First-principles data

Formula, Symmetry, Case, Method, Remark, Result, lab value
beta-germanium(IV) nitride, -, "Se incorporated on the Ge sublattice, on 1 of 18 sublattice sites", HSE06, -, calculated largest spacing between adjacent energy levels near the Fermi level 2.278 eV; calculated E_gap (HOMO-LUMO) 2.278 eV, -
Mg4Cd4Se5Te3, "Pm, #6", "Na incorporated on the Mg sublattice (site 2 of 4), on 1 of 8 sublattice sites", TASK, -, calculated largest spacing between adjacent energy levels near the Fermi level 2.580 eV; calculated E_gap (HOMO-LUMO) 0.000 eV, -
MgCd4Hg3S8, P3m1, "Sb substituting for Hg (site 3 of 3), 1 in 9", r2SCAN, "doubtful: the moment doesn't fit the electron count, so bands are partly filled on this k-mesh", calculated largest spacing between adjacent energy levels near the Fermi level 0.855 eV; calculated E_gap (HOMO-LUMO) 0.000 eV, -
Cs5AgBr4, I4/mmm, -, PBEsol, -, calculated largest spacing between adjacent energy levels near the Fermi level 1.536 eV; calculated E_gap (HOMO-LUMO) 1.536 eV, -
zinc-blende ZnSe, F-43m, "Cd substituting for Zn, 1 in 27", DD-r2SCANH, -, calculated largest spacing between adjacent energy levels near the Fermi level 2.840 eV; calculated E_gap (HOMO-LUMO) 2.840 eV, ZnSe (F-43m): band gap 2.7 eV (p-type)
AgC4NH3I, "P-1, #2", "Al incorporated on the C sublattice (site 3 of 4), on 1 of 16 sublattice sites", rVV10, -, calculated largest spacing between adjacent energy levels near the Fermi level 1.212 eV; calculated E_gap (HOMO-LUMO) 0.247 eV, "undoped AgC4NH3I (P-1): optical gap 2.92 eV (powder, diffuse reflectance)"
karrooite (magnesium dititanate), "Cmcm, #63", "Cu incorporated on the Mg sublattice, on 1 of 6 sublattice sites", HSE06, -, calculated largest spacing between adjacent energy levels near the Fermi level 3.725 eV; calculated E_gap (HOMO-LUMO) 3.725 eV; net spin magnetization integrated over the cell 1 μB; max. atomic spin moment ms 0.766 μB, "undoped MgTi2O5 (pseudobrookite, Cmcm): band gap 3.4 eV"
Tl3PO4, P63, "Si substituting for P, 1 in 4", mBEEF, -, calculated largest spacing between adjacent energy levels near the Fermi level 2.920 eV; calculated E_gap (HOMO-LUMO) 0.000 eV, -
ordered GaSe0.5S0.5, -, "As incorporated on the S sublattice in a sheet, on 1 of 8 sublattice sites", sX-LDA, -, calculated largest spacing between adjacent energy levels near the Fermi level 1.415 eV; calculated E_gap (HOMO-LUMO) 0.784 eV; net spin magnetization integrated over the cell 1 μB; max. atomic spin moment ms 0.326 μB, -
Ga2GeO5, "Pnnm, #58", -, PBEsol+D3, -, calculated largest spacing between adjacent energy levels near the Fermi level 2.521 eV; calculated E_gap (HOMO-LUMO) 2.521 eV, -
In4Ga2As5Sb, "P2, #3", "Al incorporated on the In sublattice, on 1 of 8 sublattice sites", r2SCAN, -, calculated largest spacing between adjacent energy levels near the Fermi level 0.255 eV; calculated E_gap (HOMO-LUMO) 0.255 eV, -
LiLuTe2, "P-3m1, #164", -, HSE06, -, calculated largest spacing between adjacent energy levels near the Fermi level 1.694 eV; calculated E_gap (HOMO-LUMO) 1.694 eV, -